Benchmark for Ag2In2GeSe6 (Cc)

### Volume
| source | value | notes |
|---|---|---|
| experiment | 25.76 Å³/atom | diffraction |
| BLYP | 30.49 Å³/atom | calculated |
| r²SCAN0 | 26.74 Å³/atom | calculated |
| revTPSS | 26.22 Å³/atom | calculated |
| HSE06 | 27.31 Å³/atom | calculated |
| LAK | 28.72 Å³/atom | calculated |
| HSEsol | 25.86 Å³/atom | calculated |
| PBE | 27.8 Å³/atom | calculated |
| vdW-DF3-opt2 | 26.17 Å³/atom | calculated |
| r2SCAN | 26.87 Å³/atom | calculated |
| PBEsol | 25.55 Å³/atom | calculated |
| PBE0 | 27.23 Å³/atom | calculated |
| LDA | 24.48 Å³/atom | calculated |
| B3LYP | 29.36 Å³/atom | calculated |
| PBE+D3 | 25.74 Å³/atom | calculated |

### Band gap
| source | value | notes |
|---|---|---|
| experiment | 1.62 eV | 100 K, optical absorption edge |
| experiment | 1.55 eV | optical gap, single crystal, 300 K, at fixed absorption level 300 cm-1, optical transmission |
| experiment | 1.59 eV | optical gap, single crystal, 200 K |
| LAK | 1.18 eV | calculated |
| evGW0, on the r²SCAN+rVV10 structure | 1.62 eV | calculated |
| r²SCANh | 1.47 eV | calculated |
| B3LYP, on the r²SCAN+rVV10 structure | 1.64 eV | calculated |
| G₀W₀@HSE06, on the r²SCAN+rVV10 structure | 1.73 eV | calculated |
| G₀W₀@r²SCAN, plus r²SCAN's shift by spin-orbit coupling, on the r²SCAN+rVV10 structure | 1.49 eV | calculated |
| HSE06, on the r²SCAN+rVV10 structure | 1.35 eV | calculated |
| SCAN | 0.74 eV | calculated |
| PBEsol | 0.27 eV | calculated |
| HSE06 | 1.41 eV | calculated |
| LDA | 0.20 eV | calculated |
| r2SCAN | 0.85 eV | calculated |
| PBE | 0.42 eV | calculated |
| PBE0 | 2.13 eV | calculated |